DFT results

HSE06@PBE predicts that B-diniobium pentoxide has a theoretical largest eigenvalue gap in the neighborhood of the Fermi level of 4.442 eV and a theoretical energy of the lowest unoccupied state relative to the highest occupied state of 4.442 eV. Measurements on Nb2O5 (amorphous) find a band gap of 3.4 eV.

PET-OMat-S (machine-learned potential) predicts that Pb₆S₅Se (101̄0) (space group P3̄m1, trigonal) (7.3-Å-thick slab) has a surface energy γ of 0.33 J/m2.

DFT (PBEsol) gives HgK₄AsP (space group R3m, rhombohedral) a hole eff. mass (directional harmonic avg.) of 2.013 m_e, a highest Γ-point phonon frequency of the simulation cell of 326.0 cm^-1 and a mixing enthalpy with respect to R3̄m K₄HgAs₂ and R3̄m K₄HgP₂ of 0.985 meV/atom.

PET-OMat-S (machine-learned potential) gives CoPt3Ni2 (space group P4/mmm) a lowest zone-center optical phonon frequency (negative if imaginary) of 64.77 cm^-1.

DFT (PBEsol) gives Cu₃Ni₂ (001) (space group Immm, orthorhombic) (18.6-Å-thick slab) (remark: doubtful) a density of states within about 0.2 eV of the Fermi energy of 0.836 states/eV per atom.

DFT (PBEsol) predicts that In2PAs (space group P3m1) has an atomic volume of 26.6 Å³ per atom.

DFT-LDA predicts that the (010) surface of HfZrTiN3 (space group Imm2) (6.7 Å film) (remark: doubtful: it includes the strain energy of another functional's geometry) has a surface energy γ of 1.89 J/m2.

HSE06@PBE gives a 2D sheet of MoWSe₄ (space group Pmma, orthorhombic) (2-layer slab) a theoretical minimum direct band gap of 1.791 eV. As measured, bulk MoWSe4 (alloy, P63/mmc) has a smallest direct gap of 1.6 eV (80 K, reflectance).

DFT (PBEsol) gives Mg substituting for Au in AuBeSb (space group Cmc21) (1 in 8) a substitution energy of 0.03 eV.

DFT (PBEsol) gives NbTiO₄ (100) (space group Cmmm, orthorhombic) (9.9-Å-thick slab) a density of states within about 0.2 eV of the Fermi energy of 0.435 states/eV per atom.

PET-OMAD-S (machine-learned potential) predicts that Sn₂Ge₅C (space group Pm, monoclinic) has an atomic volume of 22.6 Å³ per atom.

DFT (PBE) predicts that As substituting for Se in a sheet of TaSe2 (1 in 24) has an E_vac − EF of 5.39 eV.